As₂YB₃N₆ [P3m1, no. 156] was studied in LDA, where its density of states within about 0.4 eV of the Fermi level equals 0.241 states/eV per atom.
A sheet of ordered WS₁.₅Se₀.₅ was studied in PBEsol, where its electron affinity equals 3.68 eV.
ScMn5Sn2C2 [I4/mmm] (-1.5% biaxial strain in the (110) plane) was studied in PBE, where its net magnetic moment equals 1.52 μB per atom.
In2AsSb [P-4m2] (+3% biaxial strain in the (001) plane) was studied in PET-OMAD-S (machine-learned potential), where its energy relative to the unstrained cell equals 9.774 meV/atom and its mean in-plane stress, positive in tension equals 1.574 GPa.
Within PBE, MnAu₂ [I4/mmm, no. 139] is found to have a Drude plasma energy (along c) of 6.257 eV, a resistivity times mean free path, ρλ (mean over directions) of 11.86 10⁻¹⁶ Ω m², a resistivity times mean free path, ρλ (in the basal plane) of 11.37 10⁻¹⁶ Ω m² and a resistivity times mean free path, ρλ (along c) of 13.00 10⁻¹⁶ Ω m².
Within PBEsol, FeCoNi [P2/m, no. 10] (ε_[001] = +1.6%, uniaxial) is found to have a density of states within about 0.2 eV of the Fermi level of 0.817 states/eV per atom, a spin polarisation near the Fermi level of -62.72 % and a largest spin moment on one atom of 2.696 μB.
Rh₃Cu₃Al₂ [R3̄m, no. 166] was studied in PBEsol (remark: doubtful: it includes the strain energy of another functional's geometry), where its formation energy equals -0.25 eV per atom.
Within WC, LiCaSb [P4/nmm, no. 129] is found to have a formation energy of -0.99 eV per atom.
BaMgOS [Cmcm, no. 63] was studied in PBEsol, where its hole mass (harmonic mean over directions) equals 0.748 m_e, its shear modulus (Hill average) equals 35.19 GPa, its Young's modulus (Hill average) equals 88.24 GPa, its Poisson's ratio (Hill average) equals 0.254 and its longitudinal speed of sound in a polycrystal equals 4.931 km/s.
cubic CsPbF3 [Pm-3m] was studied in PBE, where its lattice constant a equals 4.896 Å, its density equals 5.620 g/cm³, its mean distance to the nearest neighbour equals 2.651 Å and its shortest distance from Pb to another atom equals 2.448 Å. Experiment gives it a = 4.803 Å (298 K, neutron powder diffraction) and a density of 6 g/cm³.
Sr2HfPbO6 [P4/mmm] was studied in PBE, where its volume equals 14.9 Å³ per atom.
inverse Heusler Mn2CoGe [F-43m] (+1% uniaxial strain along [001], other dimensions held) was studied in PBEsol (remark: doubtful), where its mean distance to the nearest neighbour equals 2.454 Å, its shortest distance from Co to its first shell of neighbours equals 2.454 Å and its longest distance from Co to its first shell of neighbours equals 2.454 Å.
Within PBE+D3(BJ), ordered Cd₀.₅Hg₀.₅I₂ [C2/m, no. 12] (remark: doubtful) is found to have a hole mass (harmonic mean over directions) of 0.753 m_e.
Within PBE, Cu₆GaBi [P6̄m2, no. 187] ((0001) in-plane biaxial strain of -1%) (remark: doubtful) is found to have an energy relative to the unstrained cell of 1.082 meV/atom.
Within LDA, SnZr₂CGe₂ [I4̄m2, no. 119] (remark: doubtful) is found to have a density of states within about 0.2 eV of the Fermi level of 0.435 states/eV per atom.
Within MACE-MPA-0 (machine-learned potential), wurtzite BAs [P63mc] (remark: without LO-TO splitting) is found to have a highest zone-center phonon frequency of 578 cm⁻¹. When BAs (zinc blende, F-43m) is measured, the highest zone-centre phonon is 698 cm⁻¹ (single crystal, 294 K, Raman spectroscopy).
MgCu₃O₄ [P3m1, no. 156] was studied in SevenNet-0 (machine-learned potential), where its volume equals 11.8 Å³ per atom.
4H-Cu was studied in EAM (force field) (remark: without LO-TO splitting), where its highest zone-center phonon frequency equals 269 cm⁻¹.
Within LDA, Sn₂Ge₂SSe₃ [Pm, no. 6] is found to have a mean electron effective mass of 0.23 electron masses.
spinel ZnCr₂S₄ (collinear AFM, moments changing sign from one (001) plane to the next) was studied in TASK, where its largest spin moment on one atom equals 2.959 μB.
Within PBEsol, ordered Mo₀.₅W₀.₅O₃ [P4mm, no. 99] ((110) in-plane biaxial strain of +1.2%) is found to have a lattice constant a of 5.330 Å, a lattice constant c of 4.011 Å, a density of 5.476 g/cm³, a shortest distance from Mo to its first shell of neighbours of 1.715 Å and a strain normal to the (110) plane of -0.195 %.
Within PBEsol, VHfCN [R3m, no. 160] ((0001) in-plane biaxial strain of -0.5%) is found to have a lattice constant a of 3.061 Å, a lattice constant c of 14.98 Å, a density of 10.47 g/cm³, a mean distance to the nearest neighbour of 2.131 Å, a shortest distance from Hf to its first shell of neighbours of 2.213 Å and a longest distance from Hf to its first shell of neighbours of 2.222 Å.
Within PET-OMat-S (machine-learned potential), CrNiB₈ [C2/m, no. 12] is found to have a bulk modulus of 240 GPa.
MgIn2N2F2 [F-43m] was studied in PW91 (remark: doubtful: it includes the strain energy of another functional's geometry), where its formation energy equals -1.11 eV per atom.